DFT results

Task: estimate the r²SCAN result for ZrRu3 (#221).
Answer: volume per atom 15.2 A^3/atom

Task: estimate the optB88-vdW result for LaPdPb2 (#123).
Answer: E_form -0.39 eV/atom

Q: What does DFT-LDA give for GaB2N2P (I-4m2) (+3.6% biaxial strain in the (001) plane, other dimensions held)?
A: The harmonic average of the effective mass of holes over crystal directions is 0.359 m₀, the elastic strain energy is 35.49 meV per atom and the avg. in-plane stress (+ = tension) is 15.86 GPa.

Q: What does r²SCAN give for ZrNbMo2 (#225)?
A: The bulk elastic modulus is 186 GPa.

Task: estimate the r²SCAN result for zinc-blende ZnS (F-43m).
Answer: harmonic average of the effective mass of holes over crystal directions 0.399 m₀
As measured, ZnS (F-43m) has a hole mass of 0.59 m_e (zincblende, 300 K).

Task: estimate the GFN1-xTB (tight binding) result for gallium nitride (GaN) (P = 9 GPa).
Answer: volume per atom 12.0 A^3/atom
When GaN (P63mc) at ambient pressure is measured, the volume is 11.52 Å³/atom (diffraction).

Task: estimate the GGA-PBEsol result for antifluorite Li2S (Fm-3m) (-3% uniaxial strain along [111]) (remark: doubtful).
Answer: volume per atom 14.8 A^3/atom
In experiments on unstrained Li2S (Fm-3m), the volume is 15.62 Å³/atom (diffraction).

Task: estimate the GGA-PBEsol result for BeCdSSe (P3m1).
Answer: lowest zone-center optical phonon frequency (negative if imaginary) 72.50 1/cm

Q: What does GGA-PBEsol give for B1 hafnium nitride (P = 4.5 GPa)?
A: The conduction-electron mean free path at room temperature is 6.394 nm.

Task: estimate the DFT-LDA result for WMo2Pt (P4/mmm).
Answer: density of states within about 0.2 eV of the Fermi energy 0.810 states/eV per atom and mean magnitude of the group velocity on the Fermi surface 6.056 10⁵ m/s

Q: What does GGA-PBEsol give for c-boron phosphide (under +3.38% shear between [110] and [001])?
A: The me* is 0.32 m₀.
As measured, unstrained BP (zincblende, F-43m) has an electron mass of 0.67 m_e (300 K).

Q: What does PBE+D4 give for GaBAs2 (#160) ((0001) plane strained biaxially by -1.5%)?
A: The volume per atom is 17.7 A^3/atom.

Task: estimate the GGA-PBEsol result for PtCuAl (#156).
Answer: bulk elastic modulus 170 GPa

Q: What does PET-MAD-S 1.6 (machine-learned potential) give for TaW2CN2 (#187)?
A: The lowest zone-center optical phonon frequency (negative if imaginary) is 109.4 1/cm.

Task: estimate the GGA-PBEsol result for Ni3CuIn2 (#187).
Answer: density ρ 8.414 g/cm^3, average distance from each atom to its closest neighbor 2.488 Å, unit-cell edge length a 5.094 Å, c 4.122 Å and mean distance d_avg of the 6 nearest atoms from the Cu site 2.496 Å

Q: What does r²SCAN give for ordered Sr0.5Ca0.5 (#123)?
A: The volume per atom is 49.8 A^3/atom.

Task: estimate the BLYP result for MgPbSnSe3 (P3m1).
Answer: calculated energy gap 0.64 eV

Task: estimate the AM05 result for chalcopyrite-type LiPN2.
Answer: me* 0.45 m₀

Task: estimate the GGA-PBE result for calcium titanate (CaTiO3) (#148).
Answer: calculated minimum direct band gap 3.667 eV
Experiment gives CaTiO3 (orthorhombic perovskite, Pnma) a smallest direct gap of 3.5 eV (Gamma-Gamma, approximate).

Task: estimate the mBJ result for AlBN2 (#160) ((11-20) plane strained biaxially by -2%).
Answer: calculated minimum direct band gap 5.353 eV

Task: estimate the DFT-LDA result for NbW3 (#221) (lattice parameters set to NbIr3 values).
Answer: density of states within about 0.2 eV of the Fermi energy 1.236 states/eV per atom and mean magnitude of the group velocity on the Fermi surface 4.226 10⁵ m/s

Task: estimate the GGA-PBE result for Pt2Al3 (#164).
Answer: density of states within about 0.2 eV of the Fermi energy 0.172 states/eV per atom

Task: estimate the GGA-PBEsol result for WVN2 (#187).
Answer: bulk elastic modulus 376 GPa

Q: What does GGA-PBEsol give for hcp magnesium ((10-10) plane strained biaxially by +4.5%)?
A: The calculated energy gap is 0.00 eV.
As measured, unstrained Mg (hex, P63/mmc) has a band gap of 0 eV (a metal, no gap).